Calculated properties

PET-OMAD-S (machine-learned potential) run on tetragonal ordered Hg₀.₈Cd₀.₂Te [I4̄m2] finished: E_f = -0.18 eV atom⁻¹
SCAN run on orthorhombic Cs₂PtP₂ [Cmcm] (remark: doubtful) finished: hole effective mass (harmonic mean over directions) = 0.687 m_0
LDA run on W6AlGe [Pm-3] finished: average DOS within approximately ±0.2 eV of the Fermi level = 0.449 states/eV per atom
vdW-DF-cx run on 2H-molybdenum ditelluride (remark: without LO-TO splitting) finished: highest phonon wavenumber at q = 0 (without LO–TO splitting) = 292 cm^-1; vs measured: highest zone-centre phonon = 290 cm⁻¹ (micro-Raman)
PBEsol run on Rb2AcYTe4 [P2/m] finished: E_f = -1.41 eV atom⁻¹
rigid-ion Morse (force field) run on Ba2GeO4 [Ama2] (remark: without LO-TO splitting) finished: highest phonon wavenumber at q = 0 (without LO–TO splitting) = 874 cm^-1
PBEsol run on orthorhombic CaLaNiCu [Amm2] finished: E_f = -0.16 eV atom⁻¹
MS1 run on In4Se3S [R3m] finished: hole effective mass (harmonic mean over directions) = 0.261 m_0
PBEsol run on tetragonal Ba₂NiAgN [P4/mmm] (remark: without LO-TO splitting) finished: highest phonon wavenumber at q = 0 (without LO–TO splitting) = 782 cm^-1
PBEsol run on tetragonal AgNi₄Zn₅ [P4/mmm] finished: average DOS within approximately ±0.2 eV of the Fermi level = 0.350 states/eV per atom, G_VRH = 60.16 GPa, aggregate Young's modulus Y (VRH) = 159.8 GPa, elastic stiffness constant C11 = 235.4 GPa, elastic stiffness constant C12 = 94.44 GPa, elastic stiffness constant C13 = 139.1 GPa
r2SCAN run on rhombohedral RbAuF₆ [R3̄m], on the lattice of CsAuF6 finished: average nearest-neighbor distance ⟨dNN⟩ = 2.062 angstrom
rVV10 run on Y4Se3SCl4 [Fmm2] finished: lowest zone-centre optic mode frequency (negative when imaginary) = 58.71 cm^-1